Calculated properties

r2SCAN+D3(BJ) run on zirconium trisulphide in P2_1/m, monoclinic, +1.5% uniaxial strain along [010] finished: volume = 21.0 Å³ per atom
DFT-PBEsol run on Ti2RuZn in P4/mmm, tetragonal, -2% uniaxial strain along [001] finished: volume = 14.4 Å³ per atom
vdW-DF-cx run on Au2GeS3 in Cc, monoclinic (remark: doubtful: it includes the strain energy of another functional's geometry) finished: formation enthalpy = -0.09 eV/atom
DFT-r2SCAN run on tellurium(IV) oxide in Fdd2, orthorhombic, +1% biaxial strain in the (001) plane finished: cell parameter a = 8.288 Å, length of lattice vector b = 10.49 Å, c = 4.454 Å, theoretical density = 5.474 g/cm3, avg. NN distance r_NN = 1.884 Å, shortest bond length from Te to its first coordination sphere = 1.884 Å; vs experiment: unstrained TeO2 (α (paratellurite), P41212): density 6 g/cm³ (single crystal)
PET-OMat-S (machine-learned potential) run on CoNi2Cd3 in P4/mmm finished: formation enthalpy = 0.18 eV/atom
LAK run on In2Al2NSb3 in P3m1, trigonal (remark: doubtful: it includes the strain energy of another functional's geometry) finished: formation enthalpy = 0.01 eV/atom
r2SCAN+D3(BJ)+SOC run on ZrHf2S2Se4 in P3m1, trigonal finished: reciprocal of the direction-averaged inverse hole effective mass = 0.264 m₀
DFT-HSE06 run on In3GaP3As in Amm2, +1% biaxial strain in the (001) plane finished: calculated minimum direct band gap = 1.128 eV, E_strain = 1.561 meV per atom, mean biaxial stress (tension positive) = 0.992 GPa
DFT-HSE06 run on Y2Sc2AlN5 in R3m, +2% uniaxial strain along [1-100] finished: cell parameter a = 3.283 Å, c = 39.34 Å, theoretical density = 5.018 g/cm3, avg. NN distance r_NN = 2.257 Å, shortest bond length from Sc to its first coordination sphere = 2.254 Å, largest Sc–ligand distance in the first coordination shell = 2.322 Å
DD-r2SCANH run on Na2SICl3Br2 in Fmm2, orthorhombic finished: calculated band-gap energy = 2.78 eV
DFT (LDA) run on ScTiN2 in R-3m, rhombohedral finished: DOS within ~0.2 eV of E_F = 0.327 states/eV per atom, ⟨v_F⟩ = 5.762 10⁵ m/s
DFT-HSE06 run on IrAlO4 in Cmmm, orthorhombic finished: DOS within ~0.2 eV of E_F = 0.277 states/eV per atom
rev-vdW-DF2 run on Pb2Ca2IBr7 in Cm finished: reciprocal of the direction-averaged inverse hole effective mass = 0.714 m₀
DFT-HSE06 run on TiPdNiAl in F-43m, cubic finished: DOS within ~0.2 eV of E_F = 0.635 states/eV per atom, ⟨v_F⟩ = 4.145 10⁵ m/s
DFT-r2SCAN run on copper aluminum selenide in P4_2/m, tetragonal (remark: doubtful) finished: mean κ_lat (T = 300 K) = 2.015 W m⁻¹ K⁻¹, κ_ph(300 K) perpendicular to the c axis = 1.201 W m⁻¹ K⁻¹, c-axis κ_lat at 300 K = 3.644 W m⁻¹ K⁻¹, Tr(κ_L)/3 at 300 K with zero isotopic mass variance = 2.035 W m⁻¹ K⁻¹
r2SCAN+rVV10 run on ordered TiS0.5Se1.25Te0.25 in P3m1, trigonal finished: softest optical mode frequency at q = 0 (negative if unstable) = 19.77 cm^-1
DFT-PBEsol run on gadolinium oxyselenide in P-3m1, trigonal finished: volume = 17.5 Å³ per atom; vs experiment: volume 17.81 Å³/atom (diffraction)
SCAN run on ordered TiPtSn0.25Si0.75 in I-42m, tetragonal finished: calculated minimum direct band gap = 1.151 eV
DFT-PBEsol run on LiAgTa2S6 in R3, rhombohedral (remark: doubtful) finished: average electronic part of the relative permittivity = 19.06, n_avg (long-wavelength limit, mean over directions) = 4.365
PET-MAD-S 1.6+D3(BJ) (machine-learned potential) run on trigonal Se in P3121, at 4 GPa finished: volume = 23.1 Å³ per atom; vs experiment: Se (P3121) at ambient pressure: volume 27.26 Å³/atom (diffraction)
DFT-PBEsol run on La3Sb2Te in P-3m1 finished: softest optical mode frequency at q = 0 (negative if unstable) = 71.60 cm^-1, basal-plane ρ_e-ph at 300 K = 24.01 μΩ cm, phonon-induced electrical resistivity in the c direction at 300 K = 24.40 μΩ cm, λ = 0.200, mean free path of electrons at 300 K = 11.33 nm
DFT-PBEsol run on 4H-zinc monosulfide, +1% uniaxial strain along [11-20] finished: calculated minimum direct band gap = 2.084 eV; vs experiment: unstrained ZnS (4H, P63mc): band gap 3.85 eV
MACE-MPA-0 (machine-learned potential) run on rock salt germanium(II) sulfide finished: volume = 20.3 Å³ per atom; vs experiment: GeS (Pnma): volume 20.48 Å³/atom (diffraction)
DFT (LDA) run on AlB2N3 in P3m1, trigonal, +2% biaxial strain in the (11-20) plane, other dimensions held finished: E_strain = 13.77 meV per atom, mean biaxial stress (tension positive) = 14.57 GPa